Calculated properties

Task: estimate the PBEsol result for Ga2 Lu2 N7 Sc3 (I4mm).
Answer: volume 11.4 Å³/atom

Q: What does MN15 give for cesium niobate (CsNbO3) (R3m)?
A: The volume is 14.8 Å³/atom.
As measured, CsNbO3 (P21/c) has a volume of 18.67 Å³/atom (diffraction).

Task: estimate the mBEEF result for SnTe3 (P4/nmm).
Answer: volume 31.2 Å³/atom

Task: estimate the r²SCAN result for Cd5 Hg2 Te7 (R3m) (-1.5% (0001) biaxial strain).
Answer: volume 34.7 Å³/atom

Task: estimate the PBEsol result for Ni1 S3 Sr1 (P63/mmc).
Answer: volume 19.2 Å³/atom

Task: estimate the r²SCAN result for Au4 Ga1 Mg3 (P4/mmm).
Answer: volume 17.4 Å³/atom

Task: estimate the SevenNet-l3i5 (machine-learned potential) result for Al1 Cu1 F4 (P-43m) (4 GPa).
Answer: volume 13.4 Å³/atom

Q: What does PBEsol give for monteponite (cadmium oxide) (uniaxially strained by +0.75% along [001])?
A: The volume is 13.1 Å³/atom.
In the lab, unstrained CdO (Fm-3m) shows a volume of 12.94 Å³/atom (diffraction).

Q: What does MACE-MPA-0 (machine-learned potential) give for Lu1 N3 W1 (C2/m) (remark: doubtful: it relaxed to a cell whose proportions differ from the given one's by over 8%)?
A: The volume is 14.2 Å³/atom.

Q: What does PET-OMat-S (machine-learned potential) give for Cu7 Sn3 (C2/m) (uniaxially strained by -1.5% along [001])?
A: The volume is 15.3 Å³/atom.

Q: What does rVV10 give for Zr4Te5S3 (Cm)?
A: The volume is 28.8 Å³/atom.

Q: What does r²SCAN give for 87R-silicon carbide (uniaxially strained by -1.5% along [1-100])?
A: The volume is 10.2 Å³/atom.
In the lab, unstrained SiC (R3m) shows a volume of 10.36 Å³/atom (diffraction).

Q: What does BEEF-vdW give for Hf2 Se6 Sn1 (C2/m)?
A: The volume is 28.9 Å³/atom.

Q: What does optPBE-vdW give for Fe5 Mn2 Pt3 (P2/m) (remark: doubtful)?
A: The volume is 13.8 Å³/atom.

Task: estimate the r2SCAN+rVV10 result for Cd1 Cr1 Ga2 Rh4 (P4/mmm).
Answer: volume 14.1 Å³/atom

Q: What does rVV10 give for C14H14B2N2O12Pt (P-1) (3 GPa)?
A: The volume is 8.7 Å³/atom.
As measured, C14H14B2N2O12Pt (P-1) at ambient pressure has a volume of 10.03 Å³/atom (173 K, diffraction).